{"formula": "Ta2Al3C4", "sg": "P63/mmc", "case": "-2% biaxial strain in the (11-20) plane", "xc": "DFT-r2SCAN", "density of states within about 0.4 eV of the Fermi energy [states/eV per atom]": 0.125, "energy relative to the unstrained structure [meV per atom]": 12.38, "mean in-plane stress σ∥ (positive = tensile) [GPa]": -9.024}
{"formula": "tetragonal Mn2LaGe2", "sg": "I4/mmm", "case": "spins alternating (100) planes", "lab value": "Mn2LaGe2 (I4/mmm): ordered moment 3.13 μB (for Mn, roughly, the total of in-plane spiral and ferromagnetic components, at 28 K, by neutron diffraction, on a powder)", "xc": "DFT-PBEsol", "density of states within about 0.4 eV of the Fermi energy [states/eV per atom]": 0.727, "largest atomic spin magnetic moment [Bohr magnetons]": 2.725, "energy relative to the FM-initialized state [meV per Mn atom]": -3.99}
{"formula": "orthorhombic Ta3CN2", "sg": "Pmm2", "xc": "SCAN", "density of states within about 0.4 eV of the Fermi energy [states/eV per atom]": 0.214}
{"formula": "orthorhombic In2Pd9Au", "sg": "Cmmm", "case": "at 6 GPa", "xc": "DFT-r2SCAN", "remark": "doubtful", "density of states within about 0.4 eV of the Fermi energy [states/eV per atom]": 0.717}
{"formula": "TaNiSi2", "sg": "Pmm2", "xc": "DFT-PBEsol", "density of states within about 0.4 eV of the Fermi energy [states/eV per atom]": 0.419}
{"formula": "VTaC2", "sg": "P-6", "case": "+2.4% biaxial strain in the (11-20) plane, other dimensions held", "xc": "DFT-r2SCAN", "remark": "doubtful: the average over energy may be far from the value at the Fermi level itself, and can even change the other way", "density of states within about 0.4 eV of the Fermi energy [states/eV per atom]": 0.472}
{"formula": "CrN", "sg": "I4/mmm", "case": "-2.4% biaxial strain in the (001) plane", "lab value": "unstrained CrN (phase not stated): ordered moment 2.36 μB (for Cr, 4.2 K, low-temperature distorted phase, neutron diffraction)", "xc": "DFT-PBE", "density of states within about 0.4 eV of the Fermi energy [states/eV per atom]": 0.563, "largest atomic spin magnetic moment [Bohr magnetons]": 2.286, "energy relative to the unstrained structure [meV per atom]": 23.50, "mean in-plane stress σ∥ (positive = tensile) [GPa]": -17.76}
{"formula": "tetragonal Al8Mn4Zr", "sg": "I4/mmm", "case": "at 8 GPa", "xc": "DFT-r2SCAN", "density of states within about 0.4 eV of the Fermi energy [states/eV per atom]": 0.491}
{"formula": "tetragonal bilayer strontium ruthenate", "sg": "I4/mmm", "case": "-1.2% uniaxial strain along [001]", "xc": "DFT-PBEsol", "density of states within about 0.4 eV of the Fermi energy [states/eV per atom]": 0.440, "spin polarisation near the Fermi level [%]": -17.69, "largest atomic spin magnetic moment [Bohr magnetons]": 1.256, "energy relative to the unstrained structure [meV per atom]": 0.599, "σ (uniaxial, tension positive) [GPa]": -2.218}
{"formula": "trigonal IrRu6", "sg": "P-3m1", "xc": "DFT-r2SCAN", "density of states within about 0.4 eV of the Fermi energy [states/eV per atom]": 0.812}
{"formula": "monoclinic Pt3NbS6Se2", "sg": "P2/m", "case": "at 8 GPa", "xc": "DFT (LDA)", "remark": "doubtful", "density of states within about 0.4 eV of the Fermi energy [states/eV per atom]": 0.370}
{"formula": "monoclinic Sn3TiS4Te4", "sg": "C2/m", "case": "+3.6% shear strain between [100] and [010]", "xc": "DFT-r2SCAN", "density of states within about 0.4 eV of the Fermi energy [states/eV per atom]": 0.344, "energy relative to the unstrained structure [meV per atom]": 2.715, "shear stress [GPa]": 0.862}